Crystal & Space group & System & experiment & Method & Remark & Result \\
\hline
CuInSn$_2$ & P4/mmm, tetragonal & - & - & GGA-PBEsol & - & density of states within about 0.4 eV of the Fermi level 0.426 states/eV per atom \\
BaSr$_4$Zn & P4/mmm, tetragonal & (101) slab, 11.6-Å-thick slab & - & LDA & - & work function 1.22 eV \\
LaY$_{14}$Zr & P4/mmm, tetragonal & neutral native Zr interstitial (Zr$_{i}$), 32-atom supercell & - & LDA & - & density of states within about 0.4 eV of the Fermi level 1.516 states/eV per atom \\
Mo$_2$S$_5$TeW & P3m1, trigonal & neutral W-on-Mo antisite (WMo) (next to 3 S and 3 Te), 36-atom supercell & - & HSE & - & theoretical widest gap near the Fermi level 0.280 eV; theoretical gap between filled and empty levels 0.280 eV \\
S$_4$Se$_4$Sn$_3$Zr & Cm, monoclinic & substitutional In on the Sn site (InSn) (next to 2 S and 4 Se), site fraction 1/6 & - & r2SCAN+rVV10 & doubtful: it includes the strain energy of another functional's geometry & substitution energy 0.25 eV \\
Ge$_2$H$_3$In$_3$SnSr$_3$ & R3, rhombohedral & - & - & r²SCAN & - & volume 22.9 Å³ per atom \\
O$_3$SeSr & P2$_1$/m, monoclinic & (100) slab, 12.6-Å-thick slab & - & HSE & doubtful: it includes the strain energy of another functional's geometry & surface energy 0.58 J/m² \\
Ru$_3$Ti$_5$ & P4/mmm, tetragonal & - & - & GGA-PBEsol & - & density of states within about 0.2 eV of the Fermi level 0.700 states/eV per atom; shear modulus (Hill average) 97.10 GPa; Young's modulus (Hill average) 249.2 GPa; elastic constant C11 376.4 GPa; elastic constant C12 102.0 GPa; elastic constant C13 115.5 GPa \\
Ge$_2$HfO$_8$Ti & P2, monoclinic & substitutional Si on the Ge site (SiGe) (site 1 of 2), site fraction 1/8 & - & r2SCAN+SOC & - & theoretical widest gap near the Fermi level 3.055 eV; theoretical gap between filled and empty levels 3.055 eV \\
Mo & Pm-3n & (001) surface, 8.1 Å film & Mo (phase not stated): mean surface energy 1.96 J/m² (at the melting point) & GGA-PBEsol & - & surface energy 3.12 J/m² \\
CmO & Fm-3m & - & - & GGA-PBEsol & not the ground state & lattice constant a 4.887 Å; density 14.97 g/cm³; mean distance to the nearest neighbour 2.443 Å; mean distance from Cm to its 6 nearest neighbours 2.443 Å \\
wolframite-type GaO$_4$Ta & P2/c, monoclinic & substitutional S on the O site (SO) (next to 1 Ga and 2 Ta), dopant: S, 12.5% & undoped GaO4Ta (P2/c): band gap 4.61 eV (powder, diffuse reflectance) & GGA-PBEsol & - & theoretical widest gap near the Fermi level 1.778 eV; theoretical gap between filled and empty levels 1.778 eV \\